{"compound": "T1-Mo5Si3", "system": "-0.5% equibiaxial strain in (001)", "method": "MACE-MPA-0 (machine-learned potential)", "cell volume per atom [Å3/atom]": 14.2, "experiment": "unstrained Mo5Si3 (I4/mcm): volume 14.17 Å³/atom (diffraction)"}